HfNCl (R3̄m, no. 166) by optB88-vdW -> theoretical VBM–CBM gap 2.20 eV; vs lab value: band gap 3.5 eV (β, indirect, approximate)
Zn₃CdO₄ (Cm, no. 8) by SevenNet-l3i5 (machine-learned potential) -> atomic volume 13.5 Å³/atom
SnO2 (P6422) by HSE06@PBE -> theoretical direct band gap 3.805 eV; vs lab value: SnO2 (rutile, P42/mnm): band gap 3.8 eV (powder, UV-vis-NIR diffuse reflectance)
NiPtCoMn (Pmmm, no. 47), +3% (001) biaxial strain, out-of-plane dimension fixed by GGA-PBEsol -> magnetic moment 1.46 μB/atom
rock-salt SnP (Fm-3m), +1.5% uniaxial strain along [001] by GGA-PBEsol -> theoretical density 5.873 g/cm3, mean nearest-neighbour distance 2.750 Å, minimum distance from P to its nearest neighbors 2.750 Å, maximum distance from P to its first-shell neighbors 2.799 Å, ⟨ε_⊥⟩ -0.277 %; vs lab value: SnP (NaCl type, Fm-3m): density 5.86 g/cm³ (high-pressure phase quenched to ambient, powder X-ray diffraction)
Ni₃Fe₂Li₅O₁₀ (P1̄, no. 2) by r²SCAN -> magnetic moment 0.65 μB/atom
GeSc₂Te₄ (I4̄m2, no. 119) by HSE -> theoretical VBM–CBM gap 0.72 eV
Ge5Si (Imm2) by HSE06@PBE -> theoretical VBM–CBM gap 0.89 eV
MnPb₄S₂Te₃ (C2/m, no. 12) by GGA-PBEsol -> atomic volume 28.3 Å³/atom
Ga₄PAsSb₂ (P1, no. 1), Cm ordered phase, 54% dissimilar pairs by GGA-PBE -> energy per atom referenced to the Cm-ordered phase with 46% unlike pairs -21.19 meV/atom
ZrHfN₂ (P6̄m2, no. 187) by PET-OMAD-S (machine-learned potential) -> second-order elastic constant C44 140.3 GPa, Hill-averaged Poisson ratio 0.239, polycrystalline longitudinal elastic wave velocity v_l 6.370 km/s, polycrystalline transverse sound velocity 3.732 km/s, θ_D from elastic constants 545.2 K
Pt₂Ti₂GeSi (P4̄m2, no. 115), +1.5% (001) biaxial strain, out-of-plane dimension fixed by GGA-PBEsol -> theoretical direct band gap 0.851 eV